Computed values

1. L12 TiIr3 in Pm-3m, at 6 GPa: AM05 mean density of states in a window of roughly ±0.2 eV centred on EF 0.673 states/eV per atom, Fermi velocity averaged over the Fermi surface 4.902 10⁵ m/s
2. rhombohedral Al4 Au1 Gd1 Ge2 in R-3m, #166: PBEsol+SOC mean density of states in a window of roughly ±0.2 eV centred on EF 0.415 states/eV per atom, largest local magnetic moment (spin contribution) 6.713 Bohr magnetons, maximum on-site orbital magnetic moment (absolute value) 0.138 Bohr magnetons
3. tetragonal Al5 Co4 Ta1 in P4/mmm, #123, -0.5% (001) biaxial strain: hybrid DFT (HSE06) mean density of states in a window of roughly ±0.2 eV centred on EF 0.262 states/eV per atom, E(ε) − E(0) 0.761 meV/atom, mean in-plane stress σ∥ (positive = tensile) -2.063 GPa
4. LaRuCrSi2 in I-4m2: HSE12s mean density of states in a window of roughly ±0.2 eV centred on EF 0.387 states/eV per atom, near-EF spin polarization 2.39 %, largest local magnetic moment (spin contribution) 3.388 Bohr magnetons
5. tetragonal cuprous telluride (Cu₂Te) in P4/nmm, #129: HSE06+D3(BJ) mean density of states in a window of roughly ±0.2 eV centred on EF 0.128 states/eV per atom
6. rhombohedral La2 Ni3 Pt1 in R-3m, #166: vdW-DF-cx mean density of states in a window of roughly ±0.2 eV centred on EF 0.580 states/eV per atom
7. monoclinic Cd1 I4 Nb1 in C2/m, #12, at the lattice parameters of VCdI₄: vdW-DF-C09 (remark: doubtful: a missing or small moment may come from starting with too little spin, or none) mean density of states in a window of roughly ±0.2 eV centred on EF 0.959 states/eV per atom
8. monoclinic B4 Co1 Fe1 Ni2 in Pm, #6: WC mean density of states in a window of roughly ±0.2 eV centred on EF 0.424 states/eV per atom
9. tetragonal Fe4 Mn1 V5 in P4/mmm, #123: DFT (PBEsol) mean density of states in a window of roughly ±0.2 eV centred on EF 1.192 states/eV per atom, near-EF spin polarization 57.02 %, largest local magnetic moment (spin contribution) 0.951 Bohr magnetons
10. monoclinic Ga2 Ir1 Sr2 in C2/m, #12: GAM mean density of states in a window of roughly ±0.2 eV centred on EF 0.675 states/eV per atom
11. cubic titanium monophosphide (TiP) in Fm-3m, #225: DFT (r2SCAN) mean density of states in a window of roughly ±0.2 eV centred on EF 0.642 states/eV per atom, Fermi velocity averaged over the Fermi surface 5.370 10⁵ m/s, isotropic shear modulus μ (Hill approximation) 89.14 GPa, polycrystalline Young's modulus (Hill) 221.5 GPa, c11 333.6 GPa, c12 48.08 GPa
12. orthorhombic Ba1 O5 Rh1 Sr2 in Immm, #71: r2SCAN+rVV10 (remark: doubtful: the average over energy may be far from the value at the Fermi level itself, and can even change the other way) mean density of states in a window of roughly ±0.2 eV centred on EF 0.420 states/eV per atom
13. rhombohedral dichromium triselenide: optB86b-vdW mean density of states in a window of roughly ±0.2 eV centred on EF 0.209 states/eV per atom, near-EF spin polarization 88.67 %, largest local magnetic moment (spin contribution) 2.966 Bohr magnetons; vs experiment: ordered moment = 2.6 μB (for Cr, 6.5 K, quoted from the magnetic structure study of Adachi et al.)
14. rhombohedral Cu5 Ge1 in R32, #155: DFT (PBEsol) mean density of states in a window of roughly ±0.2 eV centred on EF 0.279 states/eV per atom
15. MgSrCaFeO6 in F-43m: DFT (r2SCAN) mean density of states in a window of roughly ±0.2 eV centred on EF 0.308 states/eV per atom, near-EF spin polarization -99.85 %, largest local magnetic moment (spin contribution) 2.380 Bohr magnetons
16. LaPtPb2Si in I4mm: DFT (r2SCAN) mean density of states in a window of roughly ±0.2 eV centred on EF 0.270 states/eV per atom